Calculated properties

Formula	Space group	Functional	Remark	ω_max(Γ) [cm^-1]	experiment
monoclinic Mn2CoS4	C2/m, no. 12	r²SCAN	without LO-TO splitting	340	-
hexagonal SnGaSr	P6_3/mmc, no. 194	r²SCAN	without LO-TO splitting	199	-
cubic La2BaO4	Fd-3m, no. 227	r²SCAN	without LO-TO splitting	488	-
rhombohedral CaGeF6	R-3, no. 148	r²SCAN	without LO-TO splitting	649	-
orthorhombic BiSO4F	Pnma, no. 62	r²SCAN	has imaginary modes; without LO-TO splitting	1246	-
tetragonal NbNa2F6	P4_2/mnm, no. 136	r²SCAN	has imaginary modes; without LO-TO splitting	599	-
orthorhombic IO2F	P2_12_12_1, no. 19	r²SCAN+rVV10	without LO-TO splitting	849	-
monoclinic MnBO3	C2/c, no. 15	r²SCAN+U	without LO-TO splitting	1274	-
ZnMnWO6	P42nm	r²SCAN+U	without LO-TO splitting	874	-
monoclinic CuCrP2O8	P2_1/m, no. 11	r²SCAN+U	without LO-TO splitting	1131	-
Li3SmSb2	P-3m1	r²SCAN	without LO-TO splitting	387	-
monoclinic GaInTe3	Cc, no. 9	r²SCAN+rVV10	without LO-TO splitting	223	-
CrTi6O12	P-1	r²SCAN+U	without LO-TO splitting	738	-
rhombohedral SmNa3Br6	R-3, no. 148	r²SCAN+rVV10	without LO-TO splitting	181	-
Ga2Te5	Cc	r²SCAN+rVV10	without LO-TO splitting	250	-
orthorhombic InMnLa2Se5	Cmc2_1, no. 36	r²SCAN+rVV10	has imaginary modes; without LO-TO splitting	224	-
orthorhombic AlKBr4	Pnna, no. 52	r²SCAN+rVV10	without LO-TO splitting	420	-
monoclinic ZnPSeS2	C2/m, no. 12	r²SCAN+rVV10	without LO-TO splitting	561	-
orthorhombic GaCu2Ca2	Immm, no. 71	r²SCAN	without LO-TO splitting	210	-
orthorhombic ZnDyCsTe3	Cmcm, no. 63	r²SCAN+rVV10	without LO-TO splitting	189	-
orthorhombic HgMg2S3	Fdd2, no. 43	r²SCAN	without LO-TO splitting	379	-
tetragonal Sc2Ba3O5F2	I4/mmm, no. 139	r²SCAN	without LO-TO splitting	701	-
Zr6CoGa2	P-62m	r²SCAN	without LO-TO splitting	216	-
GdO2	C2/m	r²SCAN	without LO-TO splitting	865	-
cubic perovskite VRbF3	-	r²SCAN+U	without LO-TO splitting	436	-
Bi2MnSe4	C2/m	r²SCAN+rVV10	without LO-TO splitting	219	-
alpha-Sr3P2O8	-	r²SCAN	without LO-TO splitting	1070	highest zone-centre phonon 1071 cm⁻¹ (powder, Raman)
rhombohedral YSr2SbO6	R-3, no. 148	r²SCAN	without LO-TO splitting	757	-
cubic Ni3Hf3As4	I-43d, no. 220	r²SCAN	without LO-TO splitting	302	-
rhombohedral NdRbTe2	R-3m, no. 166	r²SCAN+rVV10	without LO-TO splitting	147	-
orthorhombic V3Na5F14	Cccm, no. 66	r²SCAN+U	has imaginary modes; without LO-TO splitting	623	-
monoclinic MgBaSiS4	P2_1/m, no. 11	r²SCAN	without LO-TO splitting	575	-